DFT results

Calculations on MnAs [P6_3/mmc] with r2SCAN yield a magnetic moment per atom of 2.00 Bohr magnetons per atom. Measurements on MnAs (phase not stated) find a saturation moment per atom of 1.7 μB (low-temperature saturation value). Calculations on HeSiO2 [I-42d] with PBE0 yield a volume of 12.6 Å^3/atom. With r²SCAN+U, we obtain for CoUTiO6 [P312] a volume of 11.6 Å^3/atom. Calculations on LiMnTe2 [P312] with r2SCAN yield a highest magnetic moment on any atom of 4.24 μB, a magnetization of 0.49 T, an unsigned degree of spin polarisation at EF of 93 % and a ferromagnetic stabilization energy relative to the lowest competing magnetic order of 57 meV per magnetic atom. Calculations on La2CdSb4 [P-4m2] with r2SCAN yield a volume of 30.7 Å^3/atom. With PBE, we obtain for BaSb [P4_12_12] a volume of 45.7 Å^3/atom. With r2SCAN, we obtain for Cs4BSe2I3 [C2/m] (without spin polarization) a D_calc of 4.06 g/cc and a cohesive energy per atom of 3.12 eV/atom. Calculations on LaPtAlO [P4/nmm] with PBE yield a volume of 19.5 Å^3/atom. Calculations on ScCrO3 [R-3] with r²SCAN+rVV10 yield a highest magnetic moment on any atom of 2.40 μB, a magnetization of 0.00 T and a ferromagnetic stabilization energy relative to the lowest competing magnetic order of -21 meV per magnetic atom. Measurements on ScCrO3 (Pnma) find an ordered moment of 2.7 μB (for Cr, at 1.5 K, by neutron diffraction, on a powder). With a study of an altermagnet's splitting in HSE06 (with r²SCAN+U's k-mesh correction), we obtain for Mn2O3(OH) [Pmc2_1] a HSE06-calculated average altermagnetic (AM) splitting of opposite-spin bands of 0.011 eV. With r²SCAN+U, we obtain for Rb2ZnCrF6 [P4/mbm] a volume of 14.5 Å^3/atom. With HSE06, we obtain for P4N2H4S5 [P1] a calculated energy gap of 3.30 eV.